Compound, Symmetry, Case, Method, Remark, Result, expt.
Ag2PdPt3S8, P2/m, -, "the study of doping limits (r²SCAN+rVV10, against HSE06's band edges)", -, n-type Fermi-level limit below EC -0.52 eV; p-type pinning energy relative to the VBM -0.04 eV, -
ordered ZnSe0.5S0.5, #115, -, DFT-r2SCAN, -, high-frequency dielectric constant ε∞ (r2SCAN) 5.91, -
AlZn2CuS4, #121, -, B3LYP, -, theoretical Eg 3.13 eV, -
HfSr2Li2Se5, #12, -, DFT-r2SCAN, -, bulk elastic modulus 43 GPa, -
Ni2CaO4, #63, -, DFT-r2SCAN, -, modulus of rigidity 82 GPa; Young's modulus E 215 GPa, -
Ta3Ge, P42/n, (100) surface, DFT-r2SCAN, -, surface formation energy 2.64 J m-2, -
Zr3TiO8, I-42m, -, DFT-HSE06, -, theoretical Eg^dir 5.20 eV, -
Zr2CoCuSn2, P3m1, (01-13) surface, DFT-r2SCAN, -, surface formation energy 1.68 J m-2, -
α-gallium germanium telluride, -, "gap: HSE06, wavelength: 589, thickness: 500", "r²SCAN with independent particles and HSE06's gap, at long wavelengths", -, independent-particle refractive index in the long-wavelength limit 3.13; static birefringence Δn (IPA) 0.196, -
ZnRu5Sc6, #71, -, DFT-r2SCAN, -, net magnetization 0.00 μ_B/atom, -
Co2Fe2Ge, #166, -, DFT-r2SCAN, -, area-averaged γ of the equilibrium crystal shape (ECS) 2.19 J m-2; flatness of the minimum-surface-energy crystal shape 1.03; elongation of the crystal's equilibrium form 1; ECS sphericity 0.95; nanoparticle formation energy (size 5 nm) 0.026 eV/atom, -
ordered In0.75Al0.25As, #121, -, DFT-HSE06, -, theoretical Eg^dir 1.02 eV, -
tetragonal lanthanum orthovanadate, #141, -, "a search for hops corrected in HSE06 (with a learned potential, which alone relaxed some or all structures)", -, copper interstitial migration energy along the most favorable pathway (HSE06) 0.086 eV, -
Pd2Th3Si4, #12, -, DFT-r2SCAN, -, net magnetization 0.00 μ_B/atom, -
Cu16Zn8Sn7MoS32, I-4, -, DFT-r2SCAN, the magnetic order is undecided, net magnetization 0.03 μ_B/atom, -
Ga5Sb3Te3, #25, -, r²SCAN+rVV10, -, net magnetization 0.00 μ_B/atom, -
NaZnPO4 (sodium zinc orthophosphate), #14, -, r²SCAN+rVV10, -, volume per atom 13.4 Å³ per atom, volume 12.75 Å³/atom (diffraction)
CdBe2Se3, Fdd2, -, derived from a search for surface states (r²SCAN), may differ on a face or cut of like energy, bulk bandgap retention at the surface with a semilocal functional 96 %, -
Zn2RbSb2, #139, -, DFT-r2SCAN, -, calculated density 5.27 g/cm3; energy above the lowest-energy combination of other phases -3 meV/atom; cohesive energy 2.10 eV/atom; electronic density of states at the Fermi level N(EF) 0.21 per eV per atom, -
Bi2TmO4I, #123, -, r²SCAN+D4, -, enthalpy of formation -2.17 eV/atom, -
ScAsO3, #62, -, DFT-r2SCAN, -, net magnetization 0.00 μ_B/atom, -
MoMg3O6, #148, -, r²SCAN+rVV10, -, effective mass of electrons 3.33 m_0, -
Cu4Sc3Ge4, #71, (121) facet, DFT-r2SCAN, "on (121), C next to Sc, H to Cu and Sc", "ΔE‡_diss(CH4*, r²SCAN) 1.34 eV; kinetic barrier to dissociative adsorption of CH4 gas with the r2SCAN meta-GGA 1.096 eV; r2SCAN transition-state energy for CH4 dissociation 1.10 eV", -
ZnK2SiO4, #29, -, DFT-r2SCAN, -, enthalpy of formation -2.34 eV/atom, -
GaPbO2, #166, -, DFT-r2SCAN, -, elongation of the crystal's equilibrium form 1; flatness of the minimum-surface-energy crystal shape 1.48; fraction of the Wulff shape covered by the predominant {hkl} family 100 %; ECS sphericity 0.78, -
Al7In24SbN32, #1, -, HSEsol, -, enthalpy of formation -0.28 eV/atom, -
Mg17YBa, #160, -, DFT-r2SCAN, -, enthalpy of formation -0.04 eV/atom, -
BaZnC2N4, #61, -, DFT-r2SCAN, -, modulus of rigidity 21 GPa; Young's modulus E 54 GPa, -
Sn7CuBa24O40, #82, -, DFT-r2SCAN, the magnetic order is undecided, net magnetization 0.04 μ_B/atom, -
chalcopyrite lithium gallium ditelluride, -, -, "derived from HSE06+D3, and from the study of doping limits (r²SCAN, against HSE06's band edges)", -, energy span from the hole-doping limit to the electron-doping limit 1.38 eV, -
Sr2OI2, #72, -, DFT-r2SCAN, -, modulus of rigidity 10 GPa; Young's modulus E 28 GPa, -
W31Ba, #225, -, DFT-PBEsol, -, bulk elastic modulus 298 GPa, -